Compound  Space group  System  Theory  Remark  Result  experimental value
alpha-quartz SiO2  -  -  diffusion Monte Carlo on cohesion (with LDA's fixed nodes, against r2SCAN)  -  correction by diffusion Monte Carlo to the cohesive energy 0.06 eV per atom  -
15R-ZnS  -  -  HSE06+D3  -  calculated least direct gap 3.51 eV; density 4.20 g/cm³; energy above competing phases -539 meV/atom  ZnS (sphalerite, F-43m): band gap 3.6 eV (at Γ); ZnS (wurtzite, P63mc): density 4.1 g/cm³ (synthetic)
AgPS3  C2/m, #12  -  DFT-HSE06  -  calculated band gap 2.34 eV  -
rutile SnO2  P42/mnm  -  DFT-HSE06  -  calculated least direct gap 2.82 eV  band gap 3.5 eV (n-type electrode)
zinc-blende CdTe  F-43m, #216  -  derived from r2SCAN+rVV10 and from the RPA on formation and cohesion (on r2SCAN's orbitals)  -  heat of formation per volume by the RPA 2.43 kJ/cm³  -
C12H7O3F  P-1, #2  -  G₀W₀@r2SCAN, before the exciton  -  calculated band gap by G0W0, before the exciton 5.15 eV  -
SnIrTe  P21/c  start: r²SCAN  G0W0's levels and their symmetry (from r2SCAN, with HSE06's spin-orbit coupling)  -  margin of the class by G0W0 1.14 eV; inversion energy by G0W0 (negative if inverted) 1.14 eV  -
Y2CrSbO7  Imma, #74  -  DFT-HSE06  the magnetic order is undecided  largest atomic moment 2.49 μB; magnetisation 0.27 T; lead of parallel spins over the best other order 0.0 meV per magnetic atom  Y2CrSbO7 (pyrochlore, Cr/Sb disordered, Fd-3m): saturation moment per atom 0.2355 μB (powder, in a saturating field, SQUID magnetometry)
27R-SiC  R3m, #160  -  AMSET (on r2SCAN's bands)  -  mobility of electrons in the cell 1547.9 cm²/(V s); mobility of holes in the cell 336.3 cm²/(V s)  -
Ag6NiF12  R-3, #148  -  DFT-r2SCAN  -  energy of formation -1.46 eV per atom  -
Ag2PdO2  Immm, #71  -  HSE06 with spin-orbit coupling  -  calculated band gap 1.14 eV  -
Au2GaBO4  I-4, #82  -  DFT-r2SCAN  -  energy of formation -1.12 eV per atom  -
double perovskite Ca2CoTeO6  -  -  r2SCAN+U  -  energy of formation -2.25 eV per atom  -
NaCl-type PaN  -  (100)-oriented surface  DFT-PBEsol  -  surface energy 1.99 J/m²  -
Ti3CrGaGe3  P-31m, #162  double counting: fixed, bands: r2scan, kelvin: 600  r2SCAN+DMFT at 600 K with a fixed double counting  -  magnetic ions' share of the states at the poorer edge of the gap by DMFT, taken as 0 if there is no gap or a wide band sets it 0.00 %  -
BaSn3S4  Pm  -  DFT-r2SCAN  -  shear modulus 21 GPa; Young's modulus 53 GPa  -
Li3FeO3  Pnma, #62  -  DFT-HSE06  -  calculated band gap 4.38 eV  -
ScInTe3  Cmc21, #36  -  HSE06+D3  -  bulk modulus in HSE06 31.8 GPa; shear modulus in HSE06 18 GPa; Young's modulus in HSE06 45 GPa  -
half-Heusler YNiBi  F-43m, #216  (100)-oriented surface, no spin  DFT-PBEsol  -  work function 3.48 eV  -
Ca7Sb3N2  I4/mmm, #139  -  r2SCAN+rVV10  -  net moment 0.00 μB per atom  -
Ti3B4  Immm  (001) surface  DFT-r2SCAN  -  work function 3.66 eV  -
CdAlSbS  Pca21, #29  carriers: holes  DFT-HSE06  -  hole mass in HSE06, in the lightest direction 0.28 mₑ; hole mass in HSE06, in the heaviest direction 15.09 mₑ; assured density-of-states mass of the holes in HSE06 1.13 mₑ; complexity factor of the holes in HSE06 2.9; assured complexity factor of the holes in HSE06 2.9; least vertical distance from the holes' band to the next, near its edge, in HSE06 0.25 eV  -
Cs2HgSiTe4  I-42m, #121  -  DFT-HSE06  -  calculated least direct gap 1.97 eV  -
C15 TaV2  Fd-3m  -  DFT-r2SCAN  -  density 10.50 g/cm³; energy above competing phases 15 meV/atom; cohesive energy 5.89 eV/atom; states at Fermi level 1.72 per eV per atom  -